Computed values

With DFT (PBE), we obtain for trigonal Al₆NP₃Sb₂ (P3m1, No. 156) a calculated band gap of 0.00 eV.
With HSEsol, we obtain for trigonal ordered Hg₀.₅Cd₀.₅Se (P3m1, No. 156) (constrained to the HgMgSe₂ lattice) a calculated band gap of 0.58 eV.
Calculations on tetragonal O₂SnZn (P4mm, No. 99) with r2SCAN+rVV10 yield a calculated band gap of 1.66 eV.
Calculations on cubic AgAlNbRu (F4̄3m, No. 216) with DFT (PBE) yield a calculated band gap of 0.00 eV.
With revPBE, we obtain for stishovite (silica) (P4₂/mnm, No. 136) a calculated band gap of 4.69 eV. Experiment gives it an optical gap of 8.75 eV (single crystal, 290 K, optical absorption threshold).
Calculations on monoclinic ordered WSe₀.₂₅S₁.₇₅ (Cm, No. 8) (ε_biax = -2.4% in the (100) plane) with DFT (PBE) yield a calculated band gap of 0.93 eV.
With vdW-DF-cx, we obtain for monoclinic Co₂NiSi₆ (C2/m, No. 12) (chemically ordered, Immm) a calculated band gap of 0.00 eV.
With B3LYP, we obtain for orthorhombic Ag₂Cu₂OS (Cmm2, No. 35) a calculated band gap of 2.28 eV.
With GLLB-SC, we obtain for orthorhombic CLi (Immm, No. 71) ((010) in-plane biaxial strain of +3%, no out-of-plane cell relaxation) a calculated band gap of 5.85 eV.
With PBE+D3, we obtain for an atomically thin sheet of indium monosulfide (InS) (biaxial in-plane strain ε = +2.4%) a calculated band gap of 1.43 eV.
Calculations on monoclinic Sb₆Se₂Te₇ (C2/m, No. 12) with rSCAN yield a calculated band gap of 0.33 eV.
With rVV10, we obtain for monoclinic Cd₃O₈Sn₅ (Cm, No. 8) ((001) in-plane biaxial strain of +2.4%, no out-of-plane cell relaxation) a calculated band gap of 0.32 eV.